Computed values

WC run on BaMg2Au [R3m], (11-20) surface, 9.6 Å film finished: calculated band gap = 0.00 eV
r2SCAN run on Ca₂ZnGa₇ [P4̄m2], neutral point defect Vac_Ca, 30-site supercell finished: density of states N(E) averaged over approximately E_F ± 0.4 eV = 0.261 states/eV per atom
PBEsol run on Heusler LiNi₂Ge [Fm3̄m], neutral point defect Vac_Ge, 32-site supercell finished: density of states N(E) averaged over approximately E_F ± 0.4 eV = 0.576 states/eV per atom
MGGAC run on zinc metatitanate (ZnTiO₃) [P1̄], neutral point defect Vac_Zn, 30-site supercell finished: total spin magnetic moment of the cell = 2.001 μB, maximum local spin moment = 0.727 μB
r2SCAN run on In4AsP3S8Se8 [C2] finished: volume per atom = 27.2 Å^3/atom
PBEsol run on WMoRh2 [Pmm2], neutral W vacancy, 32-atom cell, from the pure elements finished: formation enthalpy = 3.10 eV
r2SCAN run on InGa2AlS6 [C2/c] finished: lattice parameter a = 11.96 Å, unit cell dimension b = 10.95 Å, c = 6.369 Å
HSE06 run on silver aluminium diselenide (AgAlSe₂) [R3̄m] finished: calculated lowest direct bandgap = 2.270 eV; vs lab value: AgAlSe2 (I-42d): band gap 2.55 eV
MACE-MPA-0 (machine-learned potential) run on GaAlO₃ [Cm], neutral point defect Ga_Al (site 1 of 3), 30-atom supercell, referenced to the pure elements finished: formation enthalpy = 3.16 eV
r2SCAN run on MgLa3O [Pm-3m], neutral Mg vacancy, 40-atom cell finished: average nearest-neighbor outward relaxation at the defect site = 0.009 Å, largest displacement magnitude among host-lattice atoms = 0.012 Å
r2SCAN run on PdAgSn4 [P4/mmm], (101) surface, 3.8 Å film finished: surface energy = 0.51 J m⁻²
r2SCAN run on CsLaMnCl6 [P312], Bi substituting for Mn, 1 in 6 finished: average bond length at the dopant site (6 nearest neighbors) = 2.902 Å, ΔV_atom/V_atom = -2.437 %
r2SCAN run on C15 ZrMo₂ [Fd3̄m], point defect Ta_Zr, 1/8 substitution finished: substitution energy = 0.50 eV
rVV10 run on Li2HfCl6 [R-3] finished: single-crystal elastic constant C13 = 7.21 GPa, single-crystal elastic constant C33 = 28.37 GPa, single-crystal elastic constant C44 = 5.99 GPa, Poisson's ratio (Voigt–Reuss–Hill average) = 0.269
PBEsol run on NiAu2Sb6 [P-31m], neutral Sb interstitial, 27-atom cell finished: density of states N(E) averaged over approximately E_F ± 0.4 eV = 0.501 states/eV per atom
HSE06 run on ScCuSe₂ [P3m1] finished: B_0 = 70 GPa
HSE06 run on SrGd₂O₄ [Fd3̄m], neutral point defect Vac_O, 28-atom supercell, referenced to the pure elements (remark: doubtful: it includes the strain energy of another functional's geometry) finished: formation enthalpy = 6.46 eV
revTPSS run on AgCrTiS₄ [I2₁2₁2₁], point defect Bi_Ti, 1/4 substitution (remark: doubtful: the moment doesn't fit the electron count, so bands are partly filled on this k-mesh) finished: total spin magnetic moment of the cell = 11.11 μB, maximum local spin moment = 2.826 μB
HSE06 run on PtTe5, (100) film, about 10 Å thick, with Se for the outermost Te finished: density of states N(E) averaged over approximately E_F ± 0.2 eV = 0.354 states/eV per atom
PBEsol run on Sc₆AlN₇ [C2/m] (remark: without LO-TO splitting) finished: highest Γ-point phonon frequency = 642 cm⁻¹
SevenNet-l3i5 (machine-learned potential) run on Mo₂CoNi₂Si₄ [P3̄m1] finished: enthalpy of formation = -0.32 eV atom⁻¹
WC run on Mo10Si5P [C2], neutral Si vacancy (next to 8 Mo and 2 P), 32-atom cell finished: density of states N(E) averaged over approximately E_F ± 0.4 eV = 0.692 states/eV per atom
HSE06 run on lithium azide (LiN₃), (010)-oriented surface, 9.9 Å thick film finished: surface energy = 0.15 J m⁻²
PET-OMAD-S (machine-learned potential) run on NbW₆Mo₅ [Immm] (remark: without LO-TO splitting) finished: highest Γ-point phonon frequency = 254 cm⁻¹
PBEsol+DMFT run on InRhF₆ [R3̄], point defect Ir_Rh, 1/4 substitution finished: maximum PM-phase persistent d-shell moment = 0.011 μB, maximum instantaneous local moment of a d shell = 0.777 μB
N12 run on BaSrMgS₂I₂ [I4mm] finished: calculated band gap = 2.37 eV
LDA run on Pb₃SnS₄(010) surface [P2₁/m], 6.2 Å thick film (remark: doubtful: it includes the strain energy of another functional's geometry) finished: surface energy = 0.52 J m⁻²
HSE12 run on cuprous hexafluoroantimonate (CuSbF₆) [P3̄1c], point defect Mg_Cu, 1/6 substitution finished: density of states N(E) averaged over approximately E_F ± 0.4 eV = 0.057 states/eV per atom
BEEF-vdW run on TiW(110) surface [Cmme], 3.9 Å thick film finished: calculated band gap = 0.00 eV
MACE-MPA-0 (machine-learned potential) run on Mg2CoZn3 [R-3m], neutral Co-on-Zn antisite, 24-atom cell, from the pure elements finished: formation enthalpy = 0.21 eV
PBEsol run on BaCaCdPBi [Cmc2₁] finished: enthalpy of formation = -0.85 eV atom⁻¹
PBEsol run on Ni2Cu4Al9 [P-3m1], Co substituting for Ni, 1 in 6 finished: substitution energy = -0.06 eV